First-principles data

When N3Ti2Zr (P-6m2) is calculated with r2SCAN+SOC, the calculated band-gap energy is 0.00 eV.

We ran HSE06 on Ir2MgSn2 (P-3m1) and found that its calculated band-gap energy is 0.00 eV.

When CdF6In2Mn (Fm-3m) is calculated with HSE06 (remark: not the ground state), the volume per atom is 16.5 Å3/atom.

When K2NaLiTeSe (I212121) is calculated with r2SCAN, the a-axis lattice constant is 6.785 Å, the b-axis lattice constant is 6.846 Å, the c-axis lattice parameter is 15.44 Å, the theoretical density is 2.914 g/cm³ and the mean distance to the closest neighbouring atom is 3.051 Å.

When ordered ZnS0.5Te0.5 (R3m) (+3% biaxial strain parallel to (10-10)) is calculated with PBE0-1/3, the calculated direct band gap is 2.119 eV.

When BaCaSnZn (F-43m) is calculated with PBEsol, the wavenumber of the lowest-lying optical phonon at the Brillouin zone centre (negative if imaginary) is 68.24 1/cm.

We ran MS1 on Al2As3In2Sb (R3m) and found that its volume per atom is 27.3 Å3/atom.

When HfTaN (P4/nmm) is calculated with r2SCAN+SOC, the N(E) within ~0.4 eV of E_F is 0.431 states/eV per atom.

When Ge3RhSr (I4mm) (P = 7.5 GPa) is calculated with SevenNet-0 (machine-learned potential) (remark: without LO-TO splitting), the highest phonon wavenumber at q = 0 (without LO–TO splitting) is 241 1/cm.

We ran r2SCAN+D3(BJ) on CuAu-ordered AlCuSe2 (-0.8% uniaxial strain parallel to [110]) (remark: without LO-TO splitting) and found that its highest phonon wavenumber at q = 0 (without LO–TO splitting) is 380 1/cm.

When AsCa2MgP (Cmc21) is calculated with PBEsol, the harmonic average of the effective mass of holes over crystal directions is 1.673 mₑ, the Hill-averaged shear modulus G_H is 31.92 GPa, the isotropic Young's modulus in the Voigt–Reuss–Hill (VRH) scheme is 78.91 GPa, the Voigt-Reuss-Hill Poisson ratio ν_VRH is 0.236 and the longitudinal sound velocity v_l (polycrystalline) is 5.619 km s⁻¹.

When La2O2PSbZn2 (P4mm) (+3% uniaxial strain parallel to [100]) is calculated with GAM, the energy difference ΔE with respect to the unstrained lattice is 5.749 meV per atom and the σ_uniaxial (tensile > 0) is 3.172 GPa.

When Mg2SeTe (I-42d) (at 3 GPa) is calculated with HSE06, the calculated band-gap energy is 3.51 eV.

When CTa2Te2 (R-3m) is calculated with LDA, the calculated band-gap energy is 0.00 eV.

When CMo2Sn (P-6m2) is calculated with SCAN, the N(E) within ~0.2 eV of E_F is 0.695 states/eV per atom and the Fermi-surface average of v_F is 4.652 10⁵ m/s.

We ran SCAN+rVV10 on CHf3N3Ta (Immm) (remark: doubtful: it includes the strain energy of another functional's geometry) and found that its ΔH_f is -1.62 eV atom⁻¹.

When AlGaPtRu (F-43m) is calculated with r2SCAN, the volume per atom is 13.7 Å3/atom.

We ran r2SCAN on KNaS (P4/nmm) and found that its harmonic average of the effective mass of holes over crystal directions is 2.759 mₑ.

We ran LDA on Br3Rh (C2/m) (P = 4 GPa) and found that its volume per atom is 22.0 Å3/atom.

When B2 RuV (Pm-3m) is calculated with r2SCAN, the ΔH_f is -0.28 eV atom⁻¹.

When InAl3P2As2 (P3m1) is calculated with PET-MAD-S 1.6 (machine-learned potential), the volume per atom is 23.0 Å3/atom.

We ran r2SCAN on AgAs2LaZn (P3m1) (remark: doubtful) and found that its lattice thermal conductivity in the c direction at 300 K is 0.995 W m-1 K-1.

When In3PSb2 (P3m1) is calculated with PET-MAD-S 1.6 (machine-learned potential), the incompressibility is 48 GPa.

We ran GFN1-xTB (tight binding) on SnSi4Ge2C (Cm) (-3% biaxial strain in the (001) plane) and found that its energy difference ΔE with respect to the unstrained lattice is 12.05 meV per atom and its avg. in-plane stress (+ = tension) is -3.233 GPa.

When Ru3Ti2Zr (P4/mmm) is calculated with r2SCAN, the ρ_ab (phonon-limited, 300 K) is 6.746 μΩ-cm, the ρ_ph(300 K) along c is 7.687 μΩ-cm, the λ_ep is 0.153 and the electron mean free path at 300 K is 29.71 nm.

When Cd2ZnZr2 (I4/mmm) is calculated with HSE06, the N(E) within ~0.2 eV of E_F is 0.550 states/eV per atom.

When SnPtO4 (P2/m) is calculated with PBEsol, the v_t (polycrystal) is 3.147 km s⁻¹ and the elastic-constant Debye temperature T_D is 464.3 K.

When ZrTiFe4 (F-43m) is calculated with r2SCAN (remark: doubtful), the N(E) within ~0.2 eV of E_F is 0.619 states/eV per atom, the spin polarization near the Fermi level is -0.96 % and the largest local magnetic moment (spin contribution) is 2.522 μ_B.

When W3MoN4 (P-6m2) is calculated with PBEsol, the C33 is 753.0 GPa, the C44 is 109.3 GPa, the Voigt-Reuss-Hill Poisson ratio ν_VRH is 0.312, the longitudinal sound velocity v_l (polycrystalline) is 6.534 km s⁻¹, the v_t (polycrystal) is 3.414 km s⁻¹ and the elastic-constant Debye temperature T_D is 527.4 K.

When PdTe2 (Pnnm) is calculated with PBEsol, the electron-phonon resistivity at 300 K is 47.8 μΩ-cm. When PdTe2 (P-3m1) is measured, the resistivity is 23 μΩ cm (single crystal, 295 K, electrical transport).

We ran r2SCAN on Cu2NbTi (P4/mmm) and found that its in-plane ρ_0 × λ (⊥ c) is 5.403 10⁻¹⁶ Ω m² and its bulk resistivity × MFP, c direction is 11.80 10⁻¹⁶ Ω m².

We ran SevenNet-l3i5 (machine-learned potential) on AuKNa2S2 (Pnnm) (remark: doubtful: it relaxed to a cell whose proportions differ from the given one's by over 8%) and found that its volume per atom is 28.1 Å3/atom.